## Ti3TaAl8 [Imm2]
EAM (force field) results
lowest optical phonon frequency at Γ (imaginary shown as negative): 61.14 cm-1

## Cu5 Ni3 [P2/m], (010) biaxial strain, ε = +0.75%
DFT (PBE) results
d_max from Ni to its first coordination shell: 2.575 Å
out-of-plane strain ε⊥ for the (010) orientation: -0.645 %

## Rb2Pd3Se4 [Fddd]
PBE0@PBE results
calculated E_gap: 2.54 eV

## C3 Ta2 V1 [P-3m1]
MACE-MPA-0 (machine-learned potential) results
bulk elastic modulus: 333 GPa

## C1 Si3 [P3m1]
PET-OMAD-S (machine-learned potential) results
lowest optical phonon frequency at Γ (imaginary shown as negative): 169.9 cm-1

## N2 Ti1 Zr1 [P4/mmm], (110) in-plane biaxial strain of +1%, no out-of-plane cell relaxation
DFT (PBEsol) results
density of states N(E) averaged over approximately EF ± 0.2 eV: 0.417 states/eV per atom
average band velocity magnitude at EF: 7.316 10⁵ m/s
strain energy per atom: 4.424 meV/atom
mean in-plane stress (negative in compression): 6.719 GPa

## Ge2 Ti1 Zr1 [P4/mmm]
vdW-DF-cx results
lowest optical phonon frequency at Γ (imaginary shown as negative): 85.80 cm-1

## Pt1 Si1 [P213]
DFT (PBE) results
volume per atom: 15.2 Å³/atom
experimental value: Pt1 Si1 (Pnma): volume 14.95 Å³/atom (diffraction)

## tetragonal BaTiO3 [P4mm], -3.6% biaxial strain in the (001) plane, other dimensions held
DFT (PBE) results
remark: without LO-TO splitting
highest optical phonon frequency at Γ: 577 cm-1
experimental value: unstrained BaTiO3 (tetragonal perovskite, P4mm): highest zone-centre phonon 520 cm⁻¹ (powder, 300 K, Raman spectroscopy)

## Al1 Ga2 In1 O6 [R3], under uniaxial strain of -4.5% in the [1-100] direction
r2SCAN meta-GGA results
calculated smallest valence-to-conduction band gap at the same k-point: 3.167 eV

## Al1 Ga4 P5 [Cm]
WC results
remark: doubtful: it includes the strain energy of another functional's geometry
formation enthalpy: -0.43 eV per atom

## Ta1 W1 [Cmmm], (100) biaxial strain, ε = -2.4%
EAM (force field) results
strain energy per atom: 21.49 meV/atom
mean in-plane stress (negative in compression): -8.438 GPa

## MgHgS2 [P-4m2]
r2SCAN meta-GGA results
formation enthalpy: -0.92 eV per atom

## tetragonal Ruddlesden-Popper Sr3Hf2O7 [I4/mmm], +0.8% biaxial strain in the (001) plane
MACE-MPA-0+D3(BJ) (machine-learned potential) results
volume per atom: 14.9 Å³/atom

## Cu3 Ni3 Sn2 [Pm], shear strain of +3% between the [010] and [001] directions
r2SCAN meta-GGA results
density of states N(E) averaged over approximately EF ± 0.2 eV: 0.459 states/eV per atom
strain energy per atom: 2.131 meV/atom
shear stress: 1.750 GPa

## O2 Sn1 Zn1 [P4mm]
PBE+rVV10L results
electron effective mass m*: 0.34 m_e

## Hf1 O6 Pb1 Sn1 Sr1 [P4/mmm]
DFT (PBEsol) results
calculated smallest valence-to-conduction band gap at the same k-point: 2.430 eV

## Cu2TlTe2 [I4/mmm], -0.5% biaxial strain in the (001) plane
DFT (PBE) results
calculated E_gap: 0.00 eV

## Mg1 Pb1 S6 Zr2 [Pmm2]
GLLB-SC results
calculated smallest valence-to-conduction band gap at the same k-point: 2.965 eV

## Janus SnSSe [P3m1], (0001) biaxial strain, ε = -0.75%
DFT-LDA results
remark: without LO-TO splitting
highest optical phonon frequency at Γ: 315 cm-1

## Al2 Rh1 Ru1 [P4/mmm], under uniaxial strain of -2% in the [110] direction
MACE-MPA-0 (machine-learned potential) results
strain energy per atom: 5.546 meV/atom
uniaxial stress (tension positive): -6.546 GPa

## Fe2 Ga6 Ni1 Y1 [Pmmn]
DFT (PBE) results
a: 4.059 Å
unit cell dimension b: 7.047 Å
c-axis length: 11.20 Å

## Cd1 O4 Zn3, two-dimensional crystal
DFT (PBE) results
remark: doubtful
IP: 5.27 eV

## Be1 Pb2 Sr1 Ti1 [P4/nmm], (001) in-plane biaxial strain of +1.5%, no out-of-plane cell relaxation
DFT (PBE) results
remark: doubtful
magnetic moment: 0.29 Bohr magnetons per atom

## Mg1 O2 Zn1 [Cm]
r2SCAN meta-GGA results
remark: doubtful: it includes the strain energy of another functional's geometry
formation enthalpy: -2.30 eV per atom

## Sb2GaAs3 [P3m1]
DFT-LDA results
density of states N(E) averaged over approximately EF ± 0.2 eV: 0.235 states/eV per atom

## Ba1 Cd2 O4 Zn1 [P4/mmm]
DFT (PBE) results
density of states N(E) averaged over approximately EF ± 0.2 eV: 0.102 states/eV per atom

## Hf2 N5 Nb1 Zr2 [R3m], (0001) biaxial strain, ε = -4.5%
DFT (PBE) results
density of states N(E) averaged over approximately EF ± 0.2 eV: 0.308 states/eV per atom
strain energy per atom: 68.90 meV/atom
mean in-plane stress (negative in compression): -21.78 GPa

## O4 Si1 Sn1 [I41md], (001) biaxial strain, ε = +2.4%
r2SCAN meta-GGA results
electron effective mass m*: 0.29 m_e

## BaSrTi2O6 [R3m]
r2SCAN meta-GGA results
calculated smallest valence-to-conduction band gap at the same k-point: 2.488 eV
experimental value: BaSrTi2O6 (alloy, Pm-3m): smallest direct gap 3.96 eV (film, optical transmittance)

## B2 N1 P1 [Pmm2]
HSE06 hybrid DFT results
calculated E_gap: 1.05 eV

## Au3In2 [P-3m1], -1.2% biaxial strain in the (0001) plane
PET-MAD-S 1.6 (machine-learned potential) results
strain energy per atom: 2.309 meV/atom
mean in-plane stress (negative in compression): -1.419 GPa